DFT results

According to GGA-PBEsol, cubic Na2KVF6 (space group Fm-3m) has a computed band-gap energy of 0.00 eV.
According to GGA-PBE, β-trilithium antimonide ((111) biaxial strain, ε = -1.2%) (remark: without LO-TO splitting) has a top zone-centre optical mode of 348 1/cm.
According to LAK, hexagonal Ti2AlN3 (space group P6_3mc) has a D(E) averaged from about 0.4 eV below to about 0.4 eV above EF of 0.365 states/eV per atom.
When KTaO3 (Pm-3m) is measured, the smallest direct gap is 4.35 eV (single crystal, spectroscopic ellipsometry). According to GGA-PBE, rhombohedral potassium metatantalate (space group R-3) has a computed direct band gap of 4.580 eV.
At the GGA-PBE level, tetragonal HfZr3O8 (space group I-42m) shows an enthalpy of formation of -3.45 eV/atom.
At the GGA-PBE level, In2AlNAs2 (space group P3m1) (at 4.5 GPa) shows a volume of 21.2 A^3/atom.
At the GGA-PBEsol level, fluorite-type cobalt disilicide (space group Fm-3m) ((001) biaxial strain, ε = +1.6%) shows a D(E) averaged from about 0.2 eV below to about 0.2 eV above EF of 0.347 states/eV per atom, an avg. Fermi velocity vF of 7.354 10⁵ m/s, a strain energy Es of 4.640 meV atom⁻¹ and an avg. in-plane stress (+ = tension) of 3.730 GPa.
At the GGA-PBEsol level, orthorhombic BaPb (space group Cmcm) ((001) biaxial strain, ε = +0.8%) shows a volume of 40.7 A^3/atom.
At the GGA-PBEsol level, tetragonal ScInN2 (space group P4/mmm) shows an elastic modulus C13 of 127.3 GPa, an elastic modulus C33 of 308.8 GPa and an elastic modulus C44 of 130.1 GPa.
According to PBE+D3(BJ), hexagonal MoVS4 (space group P-6m2) ((0001) biaxial strain, ε = +1.5%) has a total magnetic moment per atom of 0.13 Bohr magnetons per atom.
At the PBEsol+D3(BJ) level, trigonal InGaSe2 (space group P3m1) ((0001) biaxial strain, ε = -0.75%) shows a hole effective mass mh* harmonically averaged over directions of 0.215 m₀.
At the CHGNet 0.3.0 (machine-learned potential) level, rhombohedral zinc silicon nitride (space group R3m) ((0001) biaxial strain, ε = -2%) shows a strain energy Es of 8.703 meV atom⁻¹ and an avg. in-plane stress (+ = tension) of -7.468 GPa.